Simulation summary

* δ-TaN (Fm-3m): vdW-DF electronic density of states near the Fermi level (within about 0.2 eV) 0.402 states/eV per atom, average Fermi velocity 10.01 10⁵ m/s
* MoRu (P-6m2), +2.4% biaxial strain in the (0001) plane, other dimensions held: LDA electronic density of states near the Fermi level (within about 0.2 eV) 1.004 states/eV per atom, average Fermi velocity 4.662 10⁵ m/s, total energy per atom referenced to zero strain 35.25 meV/atom, average in-plane stress (tensile positive) 15.83 GPa
* SmFe2Pb2 (I4/mmm): SevenNet-0 (machine-learned potential) mean atomic volume 20.7 Å^3/atom
* Sr2Ta2O7 (Fd-3m): PBE elastic stiffness constant C44 110.4 GPa, Poisson's ratio (Hill) 0.240, polycrystalline longitudinal elastic wave velocity vl 6.361 km/s, polycrystalline shear wave velocity 3.722 km/s, θD from elastic constants 509.0 K
* BO2N (Pmm2), on the lattice of BC2N: PBE computed E_gap 0.00 eV
* L10 FePt (P4/mmm), -0.5% biaxial strain in the (001) plane: LDA mean atomic volume 13.0 Å^3/atom; vs measured: unstrained FePt (P4/mmm): volume = 13.80 Å³/atom (diffraction)
* body-centered cubic metallic lithium: AM05 mean atomic volume 20.2 Å^3/atom; vs measured: volume = 21.61 Å³/atom (293 K, diffraction)
* Pt2NiCuAl4 (Amm2): r2SCAN (remark: doubtful: it includes the strain energy of another functional's geometry) E_f -0.74 eV/atom
* SnSiO4 (Cmmm), +0.5% biaxial strain in the (001) plane: PBEsol total energy per atom referenced to zero strain 0.513 meV/atom, average in-plane stress (tensile positive) 2.033 GPa
* wurtzite gallium(III) arsenide: GLLB-SC computed E_gap 1.00 eV; vs measured: GaAs (phase not stated): band gap = 1.4 eV (direct, absorption edge)
* Hf2TaSe6 (P-3m1): PBEsol (remark: doubtful: it includes the strain energy of another functional's geometry) E_f -1.13 eV/atom
* SnWSe5 (Pmn21), at 2.5 GPa: PBE mean atomic volume 26.1 Å^3/atom
* double perovskite Ba2ZnMoO6: HSE06@PBE computed E_gap 4.11 eV
* ordered TiNbSi1.25Ge0.75 (Pm): PET-OMat-S (machine-learned potential) E_f -0.40 eV/atom
* Hf2Ag (I4/mmm): r2SCAN mean atomic volume 20.5 Å^3/atom
* Mn2NiAg (P4/mmm): vdW-DF2 net magnetization 2.09 μ_B/atom
* CsKI2 (R-3m), at 2 GPa: PBE0@PBE computed min. direct gap 5.948 eV
* SrAg2Si2 (I4/mmm), +2% biaxial strain in the (001) plane: r2SCAN (remark: doubtful) total energy per atom referenced to zero strain 5.728 meV/atom
* ZrTa2B3 (P-3m1): PBE (remark: doubtful: it includes the strain energy of another functional's geometry) E_f -0.59 eV/atom
* PbZnSe2 (P63mc): rVV10 computed min. direct gap 0.893 eV
* ordered Sc0.25Ga0.25Al0.5N (P3m1): GW (G₀W₀@PBE) computed min. direct gap 4.366 eV
* AgLiClBr (P3m1), +3% biaxial strain in the (10-10) plane, other dimensions held: PET-OMAD-S (machine-learned potential) (remark: without LO-TO splitting) maximum zone-center phonon frequency (no LO-TO splitting) 244 cm⁻¹
* hcp Ag (P63/mmc): r2SCAN electronic density of states near the Fermi level (within about 0.2 eV) 0.275 states/eV per atom, average Fermi velocity 13.91 10⁵ m/s
* In2GaB2Sb5 (Imm2): PBE E_f 0.22 eV/atom
* MgZnO2 (R3m), at 6 GPa: PBEsol mean atomic volume 11.4 Å^3/atom
* alpha-magnesium metal: PBE electronic density of states near the Fermi level (within about 0.2 eV) 0.410 states/eV per atom, directionally averaged bare plasma frequency 7.697 eV, bare in-plane plasma frequency ωp,ab 7.554 eV, bare c-axis plasma frequency ωp,c 7.976 eV, direction-averaged ρλ 9.596 10⁻¹⁶ Ω m², basal-plane ρλ 9.797 10⁻¹⁶ Ω m²
* SnGa2O4 (Ama2), +6.75% shear strain between [001] and [100]: LDA computed min. direct gap 2.974 eV
* Cd2Au (I4/mcm): LDA density 11.96 g cm⁻³, mean nearest-neighbour (NN) spacing 2.790 Å, length of lattice vector a 6.602 Å, lattice parameter c 5.375 Å, average distance from the Cd site to its 15 nearest neighbors 3.221 Å
* Rb4LiF5 (R-3m): SevenNet-0 (machine-learned potential) (remark: without LO-TO splitting) maximum zone-center phonon frequency (no LO-TO splitting) 372 cm⁻¹
* Hf2ZrGeO8 (Cm): PBEsol mean atomic volume 13.6 Å^3/atom
* Ir2RhCoAl4 (P4/mmm): SevenNet-l3i5 (machine-learned potential) K0 200 GPa
* ordered Hf0.5Ti0.5N (P-6m2): PET-OMat-S (machine-learned potential) K0 243 GPa